First-principles data

r²SCAN gives Bi2Se3 (P21/m) (-4.5% biaxial strain in the (100) plane) a volume per atom of 30.9 Å³ per atom. Measurements on unstrained Bi2Se3 (R-3m) find a volume of 28.38 Å³/atom (diffraction).
HSE gives Ba$_{2}$Ca$_{6}$Zn$_{3}$Ag (#107) a volume per atom of 34.4 Å³ per atom.
r2SCANh predicts that La6IrO12 (R-3) has a volume per atom of 15.9 Å³ per atom.
r²SCAN predicts that Ca$_{3}$AgIn$_{2}$ (#123) has a volume per atom of 27.2 Å³ per atom.
PET-OMat-S (machine-learned potential) predicts that Ga$_{2}$AlSb$_{3}$ (#119) (uniaxial [100] strain of +1.2%) has a volume per atom of 30.3 Å³ per atom.
PET-OMat-S (machine-learned potential) gives ZrNi2Ag3 (P6/mmm) a volume per atom of 16.9 Å³ per atom.
HSE03 predicts that NiCu4 (I4/m) (-2.4% biaxial strain in the (001) plane) has a volume per atom of 11.4 Å³ per atom.
HSE gives RbOsF$_{6}$ (#166) a volume per atom of 17.7 Å³ per atom.